DFT-PBEsol gives K2TeBr4I2 in I4/m (+3% biaxial strain in the (001) plane) a lowest Γ-point phonon frequency excluding acoustic modes (imaginary reported as negative) of 11.92 cm^-1, an average ε_∞ of 4.504, a direction-averaged n(0) of 2.122 and a Δn (n_e − n_o) of 0.204.
rSCAN predicts that tetragonal potassium niobate (uniaxial strain ∥ [001]: -4.5%) has a computed VBM–CBM gap of 1.95 eV.
SevenNet-0+D3(BJ) (machine-learned potential) predicts that titanium orthosilicate (TiSiO₄) in Pnc2, #30 has an enthalpy of formation of -2.87 eV atom⁻¹.
DFT-r2SCAN gives Mg₂CaSb₂ in P-3m1, #164 (uniaxial strain ∥ [11-20]: +0.5%) a unit-cell edge length a of 4.663 Å, a c of 7.569 Å, a ρ_calc of 3.858 g/cm3, an average nearest-neighbor distance of 2.933 Å, a shortest Ca–neighbor distance in the first coordination shell of 3.272 Å and a longest Ca–X distance (X = first-shell neighbor) of 3.282 Å. Experiment gives unstrained Mg2CaSb2 (Al2CaSi2 type, P-3m1) a density of 3.95 g/cm³ (direct density measurement). Experiment gives unstrained Mg2CaSb2 (P-3m1) a = 4.66, c = 7.58 Å (diffraction).
DFT-PBEsol predicts that Nb4RuAlC2 in P-6m2 (remark: without LO-TO splitting) has a maximum zone-center phonon frequency (no LO-TO splitting) of 652 cm^-1.
PET-MAD-S 1.6+D3(BJ) (machine-learned potential) predicts that Fr₂S₃ in Cmc2₁, #36 has an atomic volume of 36.1 Å3/atom.
DFT-r2SCAN gives Zn₂IrSr in R3m, #160 ((0001)-plane biaxial strain: -3%) a lowest Γ-point phonon frequency excluding acoustic modes (imaginary reported as negative) of 62.10 cm^-1.
DFT-r2SCAN predicts that InHf₄LiC₂ in P-6m2, #187 has a bulk resistivity at room temperature of 28.0 μΩ-cm.